Formula & Symmetry & System & Method & Result & measured \\
\hline
2H-stannic sulfide & No. 164 & - & PBE+D3(BJ) & lattice parameter a 3.668 angstrom; c-axis length 5.780 angstrom; theoretical density 4.508 g/cm^3; average nearest-neighbor distance 2.582 angstrom; shortest Sn–neighbor distance in the first coordination shell 2.582 angstrom; largest Sn–ligand distance in the first coordination shell 2.582 angstrom & a = 3.646, c = 5.88 Å (CdI2 type), density 4.5 g/cm³ (288 to 298 K) \\
hexagonal niobium diboride & - & +0.5% uniaxial deformation along [0001] & PBEsol & lattice parameter a 3.091 angstrom; c-axis length 3.308 angstrom; theoretical density 6.950 g/cm^3; average nearest-neighbor distance 2.001 angstrom; shortest Nb–neighbor distance in the first coordination shell 2.433 angstrom; largest Nb–ligand distance in the first coordination shell 2.433 angstrom & unstrained NbB2 (C32 (AlB2 type), P6/mmm): a = 3.11, c = 3.27 Å; unstrained NbB2 (hexagonal, P6/mmm): density 6.97 g/cm³ \\
tetragonal CdZnS2 & No. 115 & under an applied pressure of 1 GPa & PBEsol & lattice parameter a 3.913 angstrom; c-axis length 5.635 angstrom; theoretical density 4.657 g/cm^3; average nearest-neighbor distance 2.371 angstrom; shortest S–neighbor distance in the first coordination shell 2.328 angstrom; largest S–ligand distance in the first coordination shell 2.499 angstrom & - \\
TiCu2Al & Fm-3m & at 16 GPa & PBEsol & lattice parameter a 5.786 angstrom; theoretical density 6.925 g/cm^3; average nearest-neighbor distance 2.505 angstrom; shortest Cu–neighbor distance in the first coordination shell 2.505 angstrom; largest Cu–ligand distance in the first coordination shell 2.505 angstrom; volume change -8.514 % & TiCu2Al (Fm-3m) at ambient pressure: a = 6.024 Å (diffraction) \\